DFT results

According to HSEsol, a (010)-oriented monoclinic copper germanium sulfide surface (16.7 Å thick layer) has a calculated smallest valence-to-conduction band gap at the same k-point of 1.476 eV. In experiments on bulk Cu2GeS3 (Cc), the band gap is 1.59 eV (exciton photoluminescence).
According to SevenNet-0 (machine-learned potential), the (110) surface of θ-Al2O3 (C2/m) (5.7 Å film) has an E_surf of 1.38 J m-2. Experiment gives Al2O3 (phase not stated) a mean surface energy of 0.905 J/m² (face).
According to rev-vdW-DF2, ZrSn2S3Se3 (Cm) (remark: doubtful: the gap is so narrow that the bands may be inverted) has an average electron effective mass of 0.73 m_e.
According to HSE06@PBE, the (001) surface of pyrite-type CdS2 (Pa-3) (12.6 Å film) has a calculated smallest valence-to-conduction band gap at the same k-point of 2.502 eV.
According to PBE, In2Ga2PAs3 (C2, #5) has a mean atomic volume of 25.7 Å³/atom.
At the optB88-vdW level, substitutional P on the S site in Sn2SSe3 (P2/m, #10) (substituted fraction x = 1/4) (remark: doubtful: it includes the strain energy of another functional's geometry) shows a ΔE_sub of 2.00 eV.
At the PET-OMat-S (machine-learned potential) level, a neutral vacant N site (next to 4 In) in InAlN2 (P3m1, #156) (32-site supercell, all Δμ = 0 relative to the elemental phases) shows a defect formation energy of 0.62 eV.
At the WC level, iron diboride (FeB2) (Pnma, #62) (remark: doubtful: it includes the strain energy of another functional's geometry) shows an E_form of -0.39 eV/atom.
According to PBE, substitutional Al on the Si site in β-silicon nitride (substituted fraction x = 1/12) has an a-axis length of 7.708 Å, a lattice parameter c of 2.938 Å, a mean dopant–neighbour distance over the 4 closest atoms of 1.842 Å and a change in cell volume per atom of 1.666 %.
At the mBJ level, 2H-silicon shows a calculated widest DOS gap near the Fermi level E_F of 1.119 eV and a calculated gap between the highest occupied and lowest unoccupied levels of 1.119 eV. When Si (P63/mmc) is measured, the band gap is 1.2 eV (4-layer polytype, optical transmission).
At the LDA level, a nanosheet of Sb2Se2Te (R3m, #160) (2-layer) (remark: doubtful) shows an IP of 4.88 eV.
At the r2SCAN level, the (100) surface of TaNbAsP (Imm2) (6.7 Å film) shows an E_surf of 2.49 J m-2.